Calculations on the point defect V_Ti⁰ (site 2 of 4) in HfTi₄Se₅Te₅ [#156] (45-atom cell) with rev-vdW-DF2 yield a density of states within about 0.4 eV of the Fermi energy of 0.528 states/eV per atom.

With HSE06 hybrid DFT, we obtain for the point defect V_Ir⁰ in WIr₃ [#221] (32-atom cell, W-rich) (remark: doubtful: it includes the strain energy of another functional's geometry) a defect formation enthalpy ΔHf of 2.33 eV.

With GGA-PBEsol, we obtain for Nb substituting for Sn in Ag2CdSnS4 [Pmn21] (1 in 4) a net spin magnetic moment per cell of 0.926 μ_B and a largest local magnetic moment (spin contribution) of 0.420 μ_B.

Calculations on Ba substituting for Y in M-YTaO4 [C2/c] (1 in 4) with TASK yield a calculated max. energy gap near EF of 4.317 eV and a calculated E_LUMO − E_HOMO of 0.397 eV. Experimentally, undoped YTaO4 (C2/c) has a band gap of 5.0 eV (transmittance).

Calculations on BaMg₂N₂O₈ [#147] with DFT-LDA yield an average volume per atom of 12.9 Å3/atom.

Calculations on the point defect Se_Ag in delafossite AgInO₂ (1 in 16) with r2SCAN+D3(BJ) yield a calculated max. energy gap near EF of 0.314 eV and a calculated E_LUMO − E_HOMO of 0.000 eV. Experimentally, undoped AgInO2 (R-3m) has an optical gap of 1.9 eV (optical onset).

With MACE-MPA-0 (machine-learned potential), we obtain for a neutral Ge vacancy (site 2 of 11) in Sn2Ge11Si3 [Pm] (32-atom cell, from the pure elements) (remark: doubtful: a label or description may not fit the structure that was computed) a defect formation enthalpy ΔHf of 1.12 eV.

Calculations on In₄Ga₄Te₇I [#8] (close pair) with HSE06 hybrid DFT yield a calculated E_LUMO − E_HOMO of 0.000 eV.

Calculations on a (100) film of Ir8Rh (about 8 Å thick ({110} on the underlying cubic axes), with Co for the outermost Ir) with GGA-PBEsol yield a net magnetization of 0.80 μ_B/atom.

Calculations on a neutral Se vacancy (next to 4 Pb and 2 Sn) in Pb3SnSSe3 [Amm2] (32-atom cell) with HSE06 hybrid DFT yield a calculated max. energy gap near EF of 0.384 eV and a calculated E_LUMO − E_HOMO of 0.384 eV.

With HSE06 hybrid DFT, we obtain for a neutral Y vacancy in MgY2Sn9 [P4/mmm] (24-atom cell) a density of states within about 0.4 eV of the Fermi energy of 0.446 states/eV per atom.

With GGA-PBEsol, we obtain for the point defect C_As in Fr₃Cu₃As₂ [#166] (1 in 8) a net spin magnetic moment per cell of 1 μ_B and a largest local magnetic moment (spin contribution) of 0.200 μ_B.